In the lab, TaTe4 (P4/mcc) shows a = 6.51, c = 6.81 Å (powder X-ray diffraction). tetragonal TaTe₄ (space group #124) was studied in GGA-PBE, where its unit-cell edge length a equals 6.637 angstrom, its c-axis lattice parameter equals 6.925 angstrom, its volumetric mass density equals 7.527 g/cm^3, its average nearest-neighbor distance equals 2.900 angstrom and its min. internuclear distance equals 2.900 angstrom.
The (110) facet of tetragonal Al₄Ni₃Pt (space group #123) (8.2 Å film) was studied in GGA-PBEsol, where its γ_surf equals 1.6 J m⁻².
Neutral V_Se in a sheet of SnHf₃Se₂S₆ (36-atom cell) was studied in HSE, where its calculated widest DOS gap near the Fermi level EF equals 1.315 eV and its calculated highest occupied to lowest unoccupied eigenvalue gap equals 1.315 eV.
orthorhombic ordered Al₀.₅In₀.₂₅Ga₀.₂₅Te (space group #23) was studied in PET-MAD-S 1.6 (machine-learned potential), where its maximum zone-centre phonon frequency ω_max of the modelled cell equals 325.1 1/cm.
The (001) facet of orthorhombic ordered ScTa₀.₅Nb₀.₅O₄ (space group #71) (6.8 Å film) was studied in GGA-PBEsol, where its γ_surf equals 0.4 J m⁻².
monoclinic TaHfTe₄ (space group #10) was studied in rev-vdW-DF2 (remark: doubtful), where its electronic density of states near the Fermi level (within about 0.2 eV) equals 0.536 states/eV per atom.
Within GGA-PBEsol, tetragonal ordered Cd₀.₅Hg₀.₅S (space group #115) is found to have a K0 of 61 GPa.
Within r²SCAN, neutral Ga_Al (site 1 of 2) in trigonal GaAl₅N₆ (space group #157) (36-atom cell, from the pure elements) (remark: doubtful: it includes the strain energy of another functional's geometry) is found to have a formation energy of 2.0 eV.
Experimentally, TiFe (Pm-3m) has a volume of 13.18 Å³/atom (diffraction). Within GGA-PBEsol, CsCl-type TiFe is found to have a V/N of 12 Å^3/atom.
Neutral Br_I (next to 2 Cs and 4 Rb) in tetragonal ordered Cs₀.₆Rb₀.₄Br₀.₄I₀.₆ (space group #139) (30-atom cell) was studied in GGA-PBEsol, where its average outward movement of the atoms coordinating the defect site equals -0.088 angstrom and its greatest distance moved by any host atom equals 0.172 angstrom.
Within PBE+D3(BJ), a freestanding sheet of monoclinic ordered SnS₁.₇₅Se₀.₂₅ (space group #6) (2 layers) is found to have a calculated bandgap of 1.3 eV.
When Ag (Fm-3m) is measured, the volume is 17.06 Å³/atom (diffraction). Within SCC-DFTB (tight binding), rhombohedral Ag (space group #166) is found to have a V/N of 19 Å^3/atom.
rhombohedral AlAg₄ (space group #166) was studied in r²SCAN, where its unit-cell edge length a equals 2.910 angstrom, its c-axis lattice parameter equals 34.60 angstrom, its volumetric mass density equals 8.999 g/cm^3, its average nearest-neighbor distance equals 2.822 angstrom and its min. internuclear distance equals 2.763 angstrom.
Experimentally, RuAs2 (Pnnm) has a = 5.41, b = 6.17 Å (on the paper's own axes). marcasite-type RuAs2 (space group Pnnm) was studied in GGA-PBEsol, where its unit-cell edge length a equals 5.433 angstrom, its cell length b equals 6.170 angstrom and its c-axis lattice parameter equals 2.966 angstrom.
Within optB88-vdW, Br_Se in monoclinic ordered Hf₀.₅Ti₀.₅SeTe (space group #10) (1 in 8) is found to have an electronic density of states near the Fermi level (within about 0.4 eV) of 0.334 states/eV per atom.
A freestanding sheet of orthorhombic SbNbTe₄ (space group #31) (1 layer) was studied in DFT-LDA (remark: doubtful: it includes the strain energy of another functional's geometry), where its formation energy from the elements equals 0.0 eV/atom.
As measured, GaCuSe2 (I-42d) has a formation enthalpy of -316.6 kJ/mol. chalcopyrite GaCuSe₂ was studied in GGA-PBE (remark: doubtful: it includes the strain energy of another functional's geometry), where its formation energy from the elements equals -0.5 eV/atom.
Within MACE-MPA-0 (machine-learned potential), Ba3ZrSn2O9 (space group P-3m1) is found to have a K0 of 136 GPa.
Zr3WMo2N6 (space group R3) was studied in MACE-MPA-0 (machine-learned potential), where its single-crystal elastic constant C11 equals 296.2 GPa, its single-crystal elastic constant C12 equals 302.3 GPa, its single-crystal elastic constant C13 equals 236.6 GPa, its single-crystal elastic constant C33 equals 555.5 GPa and its single-crystal elastic constant C44 equals 102.3 GPa.
Within GGA-PBEsol, a sheet of BiSbSeSTe is found to have a unit-cell edge length a of 4.091 angstrom, an average nearest-neighbor distance of 2.785 angstrom, a separation of the outermost nuclei along the surface normal of 7.283 angstrom, a mean interatomic distance between selenium and its 3 nearest neighbouring atoms of 2.831 angstrom and a mean interatomic distance between sulfur and its 3 nearest neighbouring atoms of 2.705 angstrom.
tetragonal Ga₅CoY (space group #123) was studied in r2SCAN+rVV10, where its electronic density of states near the Fermi level (within about 0.4 eV) equals 0.287 states/eV per atom.
Within PET-OMat-S (machine-learned potential), zinc-blende Si₀.₅Ge₀.₅ is found to have a V/N of 22 Å^3/atom.
rock-salt YN (space group #225) was studied in GGA-PBEsol, where its calculated highest occupied to lowest unoccupied eigenvalue gap equals 0.069 eV.
A freestanding sheet of GeSb₂SeTe₃ was studied in GGA-PBE (remark: doubtful), where its electron affinity χ equals 4.7 eV.